Compound  Space group  System  Functional  Remark  E_form [eV per atom]  expt.
thortveitite-type indium disilicate  -  -  PW91  doubtful: it includes the strain energy of another functional's geometry  -2.2  -
BaSrHfTiO₆  Pmmm  -  PBE  doubtful: it includes the strain energy of another functional's geometry  -3.2  -
lanthanum tritelluride (LaTe₃)  Cmcm  freestanding sheet, 1 layer thick  PET-OMat-S (machine-learned potential)  doubtful: it includes the strain energy of another functional's geometry  -1.1  -
In₄Sb₃P  P-43m  -  PBE  -  -0.1  -
Th₄O₄SeS₃  I4mm  -  r²SCAN  -  -3.3  -
CaF2  Fm-3m  -  PBE  -  -3.9  formation enthalpy = -4.242 eV/atom (quoted from a thermochemical compilation)
Mo4S7Se  P3m1  -  LDA  doubtful: it includes the strain energy of another functional's geometry  -1.0  -
Ga₂Al₂SiGeO₁₀  P1  -  PBE  -  -2.3  -
WMoSe₃Te  Pmn2₁  -  PBE+D3(BJ)  -  -0.5  -
Ge3Si3N8  P-6  -  PET-MAD-S 1.6 (machine-learned potential)  -  -0.7  -
epsilon-indium monoselenide  -  freestanding sheet, 1 layer thick  SevenNet-l3i5 (machine-learned potential)  doubtful: it includes the strain energy of another functional's geometry  -0.5  -
SnGeO₄  Cmmm  -  r²SCAN  doubtful: it includes the strain energy of another functional's geometry  -1.9  -
LaAu  Cmcm  -  revPBE  -  -0.8  -
IrPd₂NiGe₂  P-4m2  -  PBE  -  -0.4  -
In₃GaAl₂As₆  Pm  -  PBEsol  -  -0.3  -
zinc-blende SiGe  -  -  PBEsol  -  0.0  -